DFT results

| formula | space group | system | lab value | theory | remark | result |
|---|---|---|---|---|---|---|
| monoclinic Hg2Sn2TeSSe2 | Cm | keeping the Pb2Sn2TeSSe2 lattice | - | r2SCAN+rVV10 | doubtful: the gap is so narrow that the bands may be crossed or inverted | calculated direct gap E_g,dir 0.359 eV |
| tetragonal distrontium stannate | P42/ncm | - | Sr2SnO4 (Cmce): optical gap 4.6 eV (roughly, at an unstated temperature, by optical absorption) | BEEF-vdW | - | calculated direct gap E_g,dir 2.656 eV |
| monoclinic elemental sulfur | P21/c | -3.6% uniaxial deformation along [001] | - | M05-2X | - | calculated direct gap E_g,dir 6.107 eV |
| monoclinic fluorobenzoic acid | P21 | - | - | DD-r2SCANH | - | calculated direct gap E_g,dir 4.766 eV |
| rhombohedral InAl4N2P3 | R3m | ε_biax = +2% in the (0001) plane, all other strains zero | - | B1WC | - | calculated direct gap E_g,dir 0.674 eV |
| α-rhombohedral elemental boron | - | - | B (amorphous): smallest direct gap 2.08 eV (298 K, onset of direct absorption, tentative assignment, 0.37 um film, optical absorption) | TASK | - | calculated direct gap E_g,dir 2.088 eV |
| orthorhombic Ge4SeTe3 | Pmc21 | +3% (001) biaxial strain | - | HSE06 | - | calculated direct gap E_g,dir 0.865 eV |
| trigonal CsTlZn2Sb2 | P-3m1 | - | - | HSE06 | - | calculated direct gap E_g,dir 0.783 eV |
| orthorhombic AuS2TaO7 | Cmcm | - | - | DD-r2SCANH | - | calculated direct gap E_g,dir 3.631 eV; median of the energy distribution of optical transitions 9.923 eV |
| Hf2ZrSnS8 | P1 | at 0.5 GPa | - | LDA | - | calculated direct gap E_g,dir 0.609 eV |
| Mg2CdHgTe4 | I-4 | -1.5% biaxial strain in the (001) plane | - | TASK | - | calculated direct gap E_g,dir 2.288 eV |
| tetragonal Ca3Ga2O6 | I4/mmm | - | - | evGW0@r2SCAN | doubtful: the differences between the cells may be largely numerical noise or rounding | calculated direct gap E_g,dir 4.605 eV |
| tetragonal ZrSnSi2O8 | I-4 | -3% (001) biaxial strain | - | HSE06 | - | calculated direct gap E_g,dir 5.133 eV; median of the energy distribution of optical transitions 12.12 eV |
| orthorhombic ZnAsP | I212121 | keeping the CdAsP lattice | - | mBEEF | - | calculated direct gap E_g,dir 1.085 eV |
| monoclinic ZrTiSe2S2 | P2/m | +0.75% (100) biaxial strain | - | HSE06+D3 | - | calculated direct gap E_g,dir 0.992 eV; E_strain 0.978 meV per atom; average in-plane stress (tensile positive) 1.115 GPa |
| BaSrAgAs | F-43m | - | - | HSE06 | doubtful | calculated direct gap E_g,dir 0.927 eV |